Te1 Zn1, carriers: both / full matrix elements in PBEsol, on HSE06's bands / electron mobility μe (full matrix elements) 1200 cm²/Vs / μh from full matrix elements 140 cm²/Vs
Ca2GeS4 (space group Pnma) / r2SCAN+rVV10 / ΔHf -1.6 eV/atom
monoclinic As2Te3 (40-1) surface / r2SCAN+rVV10 / surface energy per unit area 0.3 J/m²
trirutile V2WO6 / DFT (r2SCAN) / mean atomic volume 11 Å³ per atom; vs experiment: volume 10.55 Å³/atom (diffraction)
Hg1 Pb4 (space group #166) / DFT (r2SCAN) / ΔHf 0.0 eV/atom
Al1 B2 Bi1 O6 (space group #5) / DFT (r2SCAN) / calculated minimum direct band gap 5.12 eV
tetragonal WO3 (001) surface (space group #129) / DFT (r2SCAN) / surface energy per unit area 0.4 J/m²
Ca1 Cu1 In2 (170) surface (space group #63) / DFT (PBEsol) / work function Φ 3.3 eV
Ge1 S4 Zn2 (space group #121) / HSEsol / calculated minimum direct band gap 3.64 eV / calculated E_gap with SO coupling 3.62 eV / mass per unit volume 3.78 g/cm^3 / E_hull (compound itself excluded from the hull) 9 meV per atom
In1 S3 Sb1 (space group #62) / G₀W₀@r2SCAN, with spin-orbit coupling where it matters, at 300 K / electron DOS effective mass (G0W0) 0.65 m_e
Hf1 P1 Zr1 (space group #62) / DFT (r2SCAN) / net spin moment 0.0 μ_B/atom
S (31-42) surface (space group #148) / r2SCAN+rVV10 / surface energy per unit area 0.2 J/m²
Cs2GeSe3 (space group C2/m), (010) surface / r2SCAN+rVV10 / surface energy per unit area 0.2 J/m²
Al5 Fe1 Tc4 (space group #47) / DFT (r2SCAN) / mean atomic volume 14 Å³ per atom
Ca1 O7 V5 (space group #4) / r2SCAN+U / mean atomic volume 10 Å³ per atom
MgMn5O8 (space group I-4m2) / r2SCAN+U / shear modulus μ 55 GPa / tensile modulus 146 GPa
La5 Na1 Te8 (space group #82) / DFT (PBEsol) / mass per unit volume 6.65 g/cm^3
scheelite-type SrCrO4 / DFT (r2SCAN) / calculated VBM–CBM gap 2.7 eV; vs experiment: SrCrO4 (monazite-type, P21/c): band gap 2.45 eV (optical absorption)
YZr4N4 (space group I4/m) / DFT (r2SCAN) / r2SCAN square-wire resistivity ρ (w = 8 nm, T = 300 K, any SOC correction included) 39.2 μΩ·cm / electron Drude lifetime τD at room temperature from r2SCAN, with spin–orbit correction if any 8.8 fs / Ziman resistivity ρe-ph at T = 77 K (r²SCAN plus SOC correction, if any) 2.53 μΩ·cm / plasma frequency ωp (r²SCAN, with any spin-orbit correction) 4.13 eV / (1/ρ)(dρ/dT) of the phonon-limited resistivity at room temperature in r2SCAN with any SOC correction 0.445 % per K / resistivity along the most resistive direction divided by that along the least resistive (r²SCAN, any spin-orbit correction included) 1.49
Hf1 Mg1 O3 (space group #148) / PBE0 / mean atomic volume 11 Å³ per atom
monoclinic NiWO4 / r2SCAN+U / mean atomic volume 11 Å³ per atom; vs experiment: volume 10.65 Å³/atom (diffraction)
Si4 Y3 Zn4 (121) surface (space group #71) / DFT (r2SCAN) / work function Φ 3.9 eV
HfTi4Te10 (space group P-3m1) / r2SCAN+rVV10 / bulk elastic modulus 30 GPa
Mn1 O6 Ti2 (space group #12) / r2SCAN+U (remark: without scattering by spins) / BTE-calculated LTC along the a axis at room temperature using r2SCAN+U 14.22 W/mK / r2SCAN+U phonon thermal conductivity in the b direction at room temperature from the Boltzmann transport equation 18.83 W/mK / r²SCAN+U Boltzmann transport lattice thermal conductivity κ_lat along [001] at room temperature 10.89 W/mK / lattice thermal conductivity along the most conductive direction at room temperature (BTE, r2SCAN+U) 18.83 W/mK / average lattice thermal conductivity of the isotopically pure crystal at room temperature (BTE, r2SCAN+U) 14.38 W/mK
C2 Nb2 Ta1 (01-15) surface (space group #166) / DFT (r2SCAN) / surface energy per unit area 2.1 J/m²
Ni5 P2 Sr1 (space group #166) / DFT (r2SCAN) / mean atomic volume 14 Å³ per atom
Dy2 Ge1 I2 (space group #166) / a calculation of effective masses (r2SCAN on HSE06+D3's structure, without spin-orbit coupling) / smallest principal value of the conduction-band effective mass tensor 0.21 m_e / heaviest principal electron mass 9.70 m_e / electron DOS mass 1.73 m_e / energy of the next band above the CBM at the same k-point, relative to the CBM 2.57 eV / minimum interband spacing to the next-higher band over near-edge electron states 2.48 eV / energy separation between the CBM and the opposite-spin conduction band edge 0.00 eV
Ni3 Pr2 Rh1 (space group #166) / DFT (r2SCAN) / mean atomic volume 17 Å³ per atom
Al4 Ga1 Sb5 (space group #44) / at 0 K, r2SCAN / maximum clamped Pockels coefficient r^S 2.97 pm/V / max. n³r^S/ε (ε parallel to the field) 8.81 pm/V / constant-strain EO figure of merit n³r in the most favorable direction 109.0 pm/V
In1 O3 Sc1 (space group #185) / DFT (r2SCAN) / lattice thermal conductivity along the most conductive direction at room temperature (BTE, r2SCAN) 3.61 W/mK / relative increase in r²SCAN κ_lat at room temperature on removing phonon-isotope scattering 0.02 %
Cs4 Fe2 O5 (space group #15) / r2SCAN+U+rVV10 / mass per unit volume 4.96 g/cm^3 / E_hull (compound itself excluded from the hull) -1 meV per atom
Hf3 O1 (20-25) surface (space group #167) / DFT (PBEsol) / work function Φ 3.4 eV